F7FeHfRb (Cmcm, #63); PBE+U; net moment 0.40 μB per atom
Sc2InAlN4 (P4/mmm); PET-OMAD-S (machine-learned potential); energy of formation -1.23 eV per atom
CN2Ti3 (P-3m1, #164); PBEsol; energy of formation -1.64 eV per atom
Zr3Si5C4Ge4 (Pm); PET-OMAD-S (machine-learned potential) (remark: without LO-TO splitting); top optical phonon 909 cm⁻¹
hexagonal MoP, -0.8% biaxial strain in the (0001) plane; LDA; density of states within about 0.2 eV of the Fermi level 0.355 states/eV per atom; mean Fermi velocity 6.715 10⁵ m/s; energy relative to the unstrained cell 2.225 meV/atom; mean in-plane stress, positive in tension -3.410 GPa
C4Ti2VZr (Pmmm, #47), -2.4% biaxial strain in the (001) plane; PBE; density of states within about 0.2 eV of the Fermi level 0.309 states/eV per atom; energy relative to the unstrained cell 21.41 meV/atom; mean in-plane stress, positive in tension -14.01 GPa
BeO4S (F-43m, #216); PBE+D3(BJ); volume 14.8 Å³ per atom [lab value: BeO4S (I-4): volume = 11.59 Å³/atom (diffraction)]
Fe3Mn3Ni2 (P4mm, #99); SevenNet-0 (machine-learned potential) (remark: without LO-TO splitting); top optical phonon 326 cm⁻¹
CdI2 (P4_2/nmc, #137), on the lattice of HgI2; r²SCAN+D3(BJ); mean distance to the nearest neighbour 2.806 Å; mean distance from the Cd site to its 4 nearest neighbours 2.806 Å
NiPt3Si4 (Pm, #6), -0.5% biaxial strain in the (001) plane; MACE-MPA-0 (machine-learned potential); volume 14.4 Å³ per atom
wurtzite CdTe (P6_3mc, #186); Stillinger-Weber (force field) (remark: without LO-TO splitting); top optical phonon 170 cm⁻¹ [lab value: CdTe (F-43m): highest zone-centre phonon = 141 cm⁻¹ (Raman scattering)]
Al3As2InP2 (Pmm2, #25), on the lattice of GaAl3P2As2; HSE06@PBE; computed smallest direct gap 1.994 eV
Al6As3PSb2 (Cm, #8), at 2 GPa; PBE; mean electron mass 0.34 electron masses
ordered W0.5Mo0.5Zn6 (R-3m, #166), -4.5% biaxial strain in the (0001) plane; PW91; volume 15.0 Å³ per atom
AlGaO3 (R3c, #161); r2SCAN; hole mass (harmonic mean over directions) 1.497 m_e
CdS (P6_3/mmc, #194); r²SCAN+rVV10; lowest optical phonon at the zone centre (negative if imaginary) 62.96 cm⁻¹
Br6FeMn (R3, #146); PBEsol; largest spin moment on one atom 3.560 μB
CaO4S (F-43m, #216), -0.5% uniaxial strain along [001]; MACE-MPA-0+D3(BJ) (machine-learned potential) (remark: without LO-TO splitting); top optical phonon 1063 cm⁻¹ [lab value: unstrained CaO4S (Cmcm): highest zone-centre phonon = 1160 cm⁻¹ (Raman)]
CsKCdSe2 (P-4m2); PBEsol; elastic Debye temperature 146.1 K
HfZrV4N6 (C2/m); PW91; energy of formation -1.44 eV per atom
B3Ni4 (Pnma, #62), -3% biaxial strain in the (001) plane; PET-MAD-S 1.6 (machine-learned potential); energy relative to the unstrained cell 17.23 meV/atom; mean in-plane stress, positive in tension -11.69 GPa
FeTe2Zr6 (P-62m, #189), -3% uniaxial strain along [1-100]; PET-OMat-S (machine-learned potential); energy relative to the unstrained cell 5.996 meV/atom; uniaxial stress, positive in tension -3.115 GPa
AuBiClN (R3m, #160); LDA; volume 18.7 Å³ per atom
Al2Ga4N3PSb2 (Pm, #6); LDA; density of states within about 0.4 eV of the Fermi level 0.224 states/eV per atom
FeHSe2 (Pnnm, #58); PBE; density of states within about 0.2 eV of the Fermi level 0.398 states/eV per atom; spin polarisation near the Fermi level 8.01 %; largest spin moment on one atom 0.670 μB
NbO10Ta2V (Pm, #6), +1% biaxial strain in the (100) plane; r2SCAN; longest distance from V to its first shell of neighbours 2.064 Å; strain normal to the (100) plane -0.611 %
LaLuO3 (P3m1, #156); PBE; lattice constant a 3.764 Å; lattice constant c 5.996 Å; density 8.168 g/cm³; mean distance to the nearest neighbour 2.279 Å
BaO4RuSr (I4mm, #107), -1% biaxial strain in the (001) plane; PET-MAD-S 1.6 (machine-learned potential); volume 14.2 Å³ per atom
S4SnTi, sheet, +1.5% biaxial strain in its plane; revPBE; electron affinity 6.24 eV
CdMnTe2 (R3m, #160), at 1 GPa; PBEsol (remark: not the ground state); lattice constant a 4.492 Å; lattice constant c 21.67 Å; density 5.561 g/cm³; mean distance to the nearest neighbour 2.703 Å; shortest distance from Te to its first shell of neighbours 2.664 Å; longest distance from Te to its first shell of neighbours 2.790 Å
TiPtS2Se2 (P3m1); PBE+D3(BJ); density of states within about 0.4 eV of the Fermi level 0.276 states/eV per atom
ordered In0.5Ga0.5As (R-3m, #166), on the lattice of InGaTe2; LDA; density of states within about 0.2 eV of the Fermi level 0.755 states/eV per atom; mean Fermi velocity 6.368 10⁵ m/s